DFT results

According to EAM (force field), FeCoNi (P2/m, monoclinic) ([001] axis strained uniaxially by +1.6%) has a mean atomic volume of 11.3 Å^3/atom.
At the r²SCAN+rVV10 level, indium(II) telluride (P6_3/mmc, hexagonal) shows a mean atomic volume of 35.9 Å^3/atom. When InTe (Fm-3m) is measured, the volume is 29.22 Å³/atom (diffraction).
According to PET-OMAD-S (machine-learned potential), CdSnO3 (C2/m) (-1% biaxial strain in the (001) plane) has a mean atomic volume of 13.1 Å^3/atom.
At the GGA-PBEsol level, PtCoNi2Si4 (Pm) shows a mean atomic volume of 12.5 Å^3/atom.
At the GGA-PBE level, HfCrCN (R3m, rhombohedral) shows a mean atomic volume of 10.7 Å^3/atom.
At the GGA-PBEsol level, Zn2SSe (P-4m2, tetragonal) shows a mean atomic volume of 20.7 Å^3/atom.
According to MACE-MPA-0 (machine-learned potential), Ni4MnCu3 (I4/mmm, tetragonal) (+0.5% (001) biaxial strain) has a mean atomic volume of 11.7 Å^3/atom.
According to PET-OMAD-S (machine-learned potential), WRu3O8 (C2/m, monoclinic) (-4.5% (010) biaxial strain) has a mean atomic volume of 10.5 Å^3/atom.
According to PET-OMAD-S (machine-learned potential), Ag3CuAl8 (C222, orthorhombic) (-1.6% (001) biaxial strain) has a mean atomic volume of 16.3 Å^3/atom.
According to GGA-PBE, Sc2H3P3O9 (P6_3/m, hexagonal) (-0.75% (0001) biaxial strain) has a mean atomic volume of 14.3 Å^3/atom. Experiment gives unstrained Sc2H3P3O9 (P63/m) a volume of 13.52 Å³/atom (293 K, diffraction).
According to PET-OMAD-S (machine-learned potential), PtAgCu3 (R3m, rhombohedral) has a mean atomic volume of 13.3 Å^3/atom.
At the PET-OMAD-S (machine-learned potential) level, YIn2GaN4 (I4/mmm, tetragonal) shows a mean atomic volume of 12.4 Å^3/atom.
At the PBE+D3(BJ) level, WMoS2Se2 (P-6m2, hexagonal) (+3% (0001) biaxial strain) shows a mean atomic volume of 19.4 Å^3/atom.
At the SevenNet-l3i5 (machine-learned potential) level, Ga2CO (P3m1, trigonal) shows a mean atomic volume of 12.8 Å^3/atom.
According to PET-MAD-S 1.6 (machine-learned potential), TiMoC2 (R-3m, rhombohedral) ([0001] axis strained uniaxially by +2.4%) has a mean atomic volume of 10.3 Å^3/atom.
According to PET-MAD-S 1.6 (machine-learned potential), ReMoO6 (P4/mmm, tetragonal) (-1% (001) biaxial strain) has a mean atomic volume of 13.1 Å^3/atom.
At the r²SCAN level, Al2InGa3N3Sb3 (P31m, trigonal) shows a mean atomic volume of 19.9 Å^3/atom.
According to MACE-MPA-0 (machine-learned potential), GaAl3N4 (P3m1) (+1.5% biaxial strain in the (0001) plane) has a mean atomic volume of 11.2 Å^3/atom.
At the GGA-PBEsol level, Mn2FeNi3 (Pmmm, orthorhombic) ([100] axis strained uniaxially by -3%) shows a mean atomic volume of 10.4 Å^3/atom.
According to PET-OMAD-S (machine-learned potential), YGa2AlN4 (P2/m, monoclinic) has a mean atomic volume of 10.5 Å^3/atom.
At the SevenNet-0 (machine-learned potential) level, CoCu (Pm-3m, cubic) shows a mean atomic volume of 11.5 Å^3/atom.
At the r²SCAN level, CoNi3CuAl5 (P4mm, tetragonal) shows a mean atomic volume of 11.9 Å^3/atom.
At the r²SCAN+D3(BJ) level, gallium monoselenide (C2/m, monoclinic) shows a mean atomic volume of 25.1 Å^3/atom. When GaSe (P63/mmc) is measured, the volume is 24.13 Å³/atom (diffraction).
At the SevenNet-l3i5 (machine-learned potential) level, Zn3Ru2 (P4_132, cubic) shows a mean atomic volume of 14.3 Å^3/atom.
At the GFN1-xTB (tight binding) level, SnGe (I-4m2, tetragonal) shows a mean atomic volume of 20.0 Å^3/atom.
At the GFN1-xTB (tight binding) level, Co2NiSi6 (Fmmm, orthorhombic) shows a mean atomic volume of 14.0 Å^3/atom.
According to PET-OMat-S (machine-learned potential), Mn3Co3Ga2N2 (Pmmm, orthorhombic) (-2% (100) biaxial strain) has a mean atomic volume of 10.3 Å^3/atom.
At the Stillinger-Weber (force field) level, Hg3STe2 (P3m1, trigonal) shows a mean atomic volume of 30.5 Å^3/atom.
At the GGA-PBEsol level, KLaZrTiO6 (F-43m, cubic) shows a mean atomic volume of 12.8 Å^3/atom.
At the AM05 level, Li4AsH (I4_1/a, tetragonal) ([001] axis strained uniaxially by -0.75%) shows a mean atomic volume of 14.9 Å^3/atom.
According to GGA-PBEsol, K2SnGeO4 (C2, monoclinic) has a mean atomic volume of 16.9 Å^3/atom.
According to PET-OMat-S (machine-learned potential), MgCd2Zn2S5 (R3m, rhombohedral) (pressurized to 4 GPa) has a mean atomic volume of 21.7 Å^3/atom.